Computed values

ordered Si1.5Ge0.5C (Cm) (+1.5% biaxial strain in the (001) plane, other dimensions held) was studied in r2SCAN, where its mean nearest-neighbor separation equals 1.993 Å, its shortest Si nearest-neighbour distance equals 1.884 Å and its d_max from Si to its first coordination shell equals 2.016 Å. A sheet of MoTe2 was studied in LDA (remark: doubtful), where its D(E) averaged from about 0.2 eV below to about 0.2 eV above E_F equals 0.217 states/eV per atom. CaH2O2 (P-3m1) (+3% biaxial strain in the (0001) plane) was studied in PBE+D3(BJ), where its total (electronic + ionic) dielectric constant equals 9.5. Within r2SCAN+rVV10, ordered SnSe0.5S0.5 (P4/mmm) is found to have a mean atomic volume of 25.5 Å^3/atom. Within r2SCAN, ordered NbW0.75Mo0.25 (Pm) (-4.5% biaxial strain in the (001) plane) is found to have a mean atomic volume of 16.2 Å^3/atom. Within SCAN, LaTiAl2O6 (I-42m) is found to have a maximum atom-resolved spin moment of 0.907 μB. Within PBEsol, ordered Na0.5Li0.5PSe2 (Cm) (on the lattice of NaLiAs2Se4) is found to have an electron effective mass m* of 0.09 m_0. titanic chloride (P2/c) was studied in PBE+D3(BJ), where its mean atomic volume equals 24.8 Å^3/atom. Measurements on TiCl4 (P21/c) find a volume of 29.62 Å³/atom (150 K, diffraction).